Lattice constant a: calculated and measured

UOs3B2 (P6/mmm)
- measured: 5.523 Å (hexagonal CeCo3B2 type, subcell)
- calculated, GGA-PBEsol: 5.509 Å

BaZnCO3F2 (P63/m)
- measured: 4.852 Å (diffraction)
- calculated, HSE06: 4.862 Å
- calculated, GGA-PBEsol: 4.837 Å
- calculated, r²SCAN: 4.852 Å

YbAs (Fm-3m)
- measured: 5.698 Å (diffraction)
- calculated, HSE06: 5.794 Å
- calculated, PBE0: 5.877 Å
- calculated, GGA-PBEsol: 5.696 Å
- calculated, LDA: 5.623 Å
- calculated, GGA-PBE: 5.806 Å

cubic K3Sb (Fm-3m)
- measured: 8.493 Å (powder)
- measured: 8.49 Å
- measured: 8.5 Å (cubic DO3)
- calculated, LDA: 8.19 Å
- calculated, GGA-PBEsol: 8.398 Å
- calculated, r²SCAN: 8.459 Å
- calculated, GGA-PBE: 8.502 Å

hexagonal Mn5Si3 (P63/mcm)
- measured: 6.912 Å (hexagonal)
- measured: 6.898 Å (hexagonal D8_8)
- calculated, PBE0: 7.096 Å
- calculated, HSE06: 7.153 Å
- calculated, GGA-PBE: 6.889 Å
- calculated, GGA-PBEsol: 6.681 Å
- calculated, r²SCAN: 6.959 Å

Pd3Tl2Se2 (R-3m)
- measured: 5.774 Å (diffraction)
- calculated, r²SCAN: 5.848 Å

NiAs-type ScTe (P63/mmc)
- measured: 4.122 Å (NiAs type)
- measured: 4.12 Å (NiAs type, 298 K)
- measured: 4.13 Å (NiAs type)
- calculated, GGA-PBE: 4.122 Å
- calculated, r²SCAN: 4.157 Å
- calculated, GGA-PBEsol: 4.042 Å

PdBi (P63/mmc)
- measured: 4.23 Å (diffraction)
- calculated, GGA-PBEsol: 4.261 Å
- calculated, r²SCAN: 4.265 Å
- calculated, GGA-PBE: 4.318 Å